Calculated properties

| compound | symmetry | system | experiment | theory | remark | result |
|---|---|---|---|---|---|---|
| Li2O | Fm-3m | - | - | GLLB-SC | doubtful | CBM effective mass 0.58 m₀ |
| Y2Sc2AlN5 | Cm | -1.2% uniaxial strain along [100] | - | PBEsol | - | length of lattice vector a 10.00 angstrom; cell parameter along the b axis 4.629 angstrom; c lattice constant 7.135 angstrom; crystallographic density D_x 5.036 g/cm3; ⟨d_NN⟩ 2.139 angstrom; minimum first-shell distance around Al 2.003 angstrom |
| CsCl-type cesium iodide | Pm-3m, #221 | - | highest zone-centre phonon 63.7 cm⁻¹ (give or take 1.7) | LDA | without LO-TO splitting | top zone-centre optical mode 73 cm-1 |
| Tl2PdCl4 | P4/mmm | - | highest zone-centre phonon 325.5 cm⁻¹ (powder, far-infrared absorption) | MACE-MPA-0 (machine-learned potential) | without LO-TO splitting | top zone-centre optical mode 304 cm-1 |
| TaMoSe₄ | P-6m2, #187 | - | - | LAK | - | average DOS within approximately ±0.2 eV of the Fermi level 0.396 states/eV per atom |
| Nb₄C₂PS | P-6m2, #187 | biaxially strained by -1.2% in the (0001) plane | - | SCAN | - | average DOS within approximately ±0.2 eV of the Fermi level 0.403 states/eV per atom |
| CaHfAsBr | Pmm2, #25 | - | - | r²SCAN | - | average DOS within approximately ±0.2 eV of the Fermi level 0.615 states/eV per atom; average v_F 5.613 10⁵ m/s |
| TaNbN2 | P-6m2 | - | - | PET-OMat-S (machine-learned potential) | - | enthalpy of formation -1.09 eV atom⁻¹ |
| HfSnS₄ | P-3m1, #164 | uniaxial [11-20] strain of -0.8% | - | r²SCAN+D3(BJ) | - | volume per atom 22.5 A^3/atom |
| W₂Mo₂Te₅SSe₂ | Cm, #8 | biaxially strained by -2.4% in the (100) plane | - | rVV10 | - | elastic strain energy 14.64 meV per atom; average in-plane stress (tensile positive) -4.183 GPa |
| Pb₂SeTe | R-3m, #166 | biaxially strained by +2% in the (0001) plane | - | PBEsol | - | volume per atom 31.4 A^3/atom |
| rhombohedral Bi | R-3m | - | - | PBE | doubtful | average DOS within approximately ±0.4 eV of the Fermi level 0.162 states/eV per atom |
| Al₂PAs | R3m, #160 | under 1.5 GPa | - | PBE0@PBE | - | theoretical bandgap 2.66 eV |
| Ta3Ge4Si2 | C2 | +2.25% shear strain between [010] and [001] | - | r²SCAN | - | ⟨d_NN⟩ 2.604 angstrom; minimum first-shell distance around Ge 2.602 angstrom; first-shell Ge bond distance (max.) 3.402 angstrom |
| GeZr₂NbO₈ | P-4m2, #115 | - | - | PBEsol | - | theoretical bandgap 0.00 eV |
| Hf₄ZrN₅ | R-3m, #166 | - | - | PET-OMAD-S (machine-learned potential) | - | volume per atom 11.5 A^3/atom |
| CdHgIn₂Al₂O₈ | Pm, #6 | biaxially strained by -2.4% in the (001) plane | - | HSE06@PBE | - | theoretical bandgap 1.81 eV |
| PtRu₆CuAl₈ | Pmmm, #47 | - | - | SevenNet-l3i5 (machine-learned potential) | - | volume per atom 13.7 A^3/atom |
| Sn₂LaTaO₆ | C2/m, #12 | - | - | HSE06@PBE | - | theoretical bandgap 2.42 eV |
| Pd₅CdAs | P4/mmm, #123 | - | - | MACE-MPA-0 (machine-learned potential) | - | volume per atom 16.6 A^3/atom |
| In₂GaAl₂P₅ | R3m, #160 | - | - | PBEsol | - | volume per atom 22.3 A^3/atom |
| CaAl₂Si₂ | P-3m1, #164 | (0001) plane strained biaxially by +3%, remaining dimensions unchanged | - | PBEsol | without LO-TO splitting | top zone-centre optical mode 353 cm-1 |
| Ag₃AsSe₃ | R3c, #161 | under 1.5 GPa | - | TPSS | - | theoretical lowest direct bandgap 1.175 eV |
| Ga₂PN | P-4m2, #115 | - | - | HSEsol | - | theoretical lowest direct bandgap 0.256 eV |
| TiSnS₂Se₂ | P3m1, #156 | - | - | PBE+D3(BJ) | - | volume per atom 21.9 A^3/atom |
| PbSnAs₂ | R3m, #160 | - | - | revPBE+D3(BJ) | - | enthalpy of formation 0.14 eV atom⁻¹ |
| MgZn3O4 | Pm | +1.5% shear strain between [100] and [001] | MgZn3O4 (alloy, P63mc): band gap 3.83 eV (film, optical absorption) | HSE06@PBE | - | theoretical bandgap 3.00 eV |
| Pb₂SSe | P3m1, #156 | - | - | PBE | without LO-TO splitting | top zone-centre optical mode 147 cm-1 |
| SnSSe | P2/m, #10 | uniaxial [001] strain of +2% | - | PBE+D3(BJ) | - | frequency of the lowest Γ-point optical mode (negative values denote imaginary frequencies) 63.72 cm-1 |
| Pt₃Cu | Pmmm, #47 | uniaxial [001] strain of +1.2% | - | PBE | - | first-shell Pt bond distance (max.) 2.852 angstrom |
| NbTi₃Si₄ | Pmmm, #47 | (001) plane strained biaxially by +2.4%, remaining dimensions unchanged | - | PET-OMat-S (machine-learned potential) | - | elastic strain energy 14.79 meV per atom; average in-plane stress (tensile positive) 6.069 GPa |
| MgGeO₃ (magnesium metagermanate) | P4mm, #99 | - | - | LDA | - | frequency of the lowest Γ-point optical mode (negative values denote imaginary frequencies) -61.50 cm-1 |